{"formula": "strontium iron ruthenium oxide (Sr2FeRuO6)", "sg": "C2/m", "xc": "r2SCAN+U", "largest atomic moment [μB]": 3.92, "magnetisation [T]": 0.00, "lead of parallel spins over the best other order [meV per magnetic atom]": -66}
{"formula": "iron fluoride (FeF3)", "sg": "R32", "measured": "FeF3 (Fd-3m): ordered moment 3.32 μB (for Fe, by neutron scattering); FeF3 (R-3c): saturation magnetisation 0.004 T (300 K, weak ferromagnetic moment)", "xc": "r2SCAN+U", "largest atomic moment [μB]": 4.07, "magnetisation [T]": 0.20, "lead of parallel spins over the best other order [meV per magnetic atom]": -131}